Crystal, Symmetry, Case, lab value, Theory, Volume [Å³/atom]
TaWMo₂Si₈, I-4m2, (001)-plane biaxial strain: +2%, -, CHGNet 0.3.0 (machine-learned potential), 14.1
Ti₃Nb₂VN₆, Amm2, -, -, PET-OMat-S (machine-learned potential), 9.9
Sr₂TiMoO₆, I4/m, (110)-plane biaxial strain: +1%, -, MACE-MPA-0 (machine-learned potential), 13.0
PtTi, P2₁3, -, PtTi (Pm-3m): volume = 16.26 Å³/atom (diffraction), PET-OMAD-S (machine-learned potential), 15.6
FeCoPdNi, Pmmm, -, -, DFT (PBE), 12.4
Pb₃C₂Ge, Cm, -, -, PBE+D3, 22.9
ordered Mg₀.₅Zn₀.₅S, Cm, (001)-plane biaxial strain: -1.2%, -, MACE-MPA-0 (machine-learned potential), 21.4
AlH₃ (aluminium hydride), R-3c, (0001)-plane biaxial strain: -1.6%, "unstrained AlH3 (Pnnm): volume = 9.52 Å³/atom (293 K, diffraction)", MACE-MPA-0 (machine-learned potential), 8.7
germanium-I, -, -, volume = 22.63 Å³/atom (diffraction), optB86b-vdW, 23.9
ordered Ca₃AsCl₁.₅Br₁.₅, Pmmm, -, -, PET-OMat-S+D3(BJ) (machine-learned potential), 27.8
pyrite-type platinum diphosphide, -, (001)-plane biaxial strain: +3%, unstrained PtP2 (Pa-3): volume = 15.40 Å³/atom (diffraction), DFT (PBEsol), 16.2
LaTiGe, P4/nmm, -, -, MACE-MPA-0 (machine-learned potential), 23.0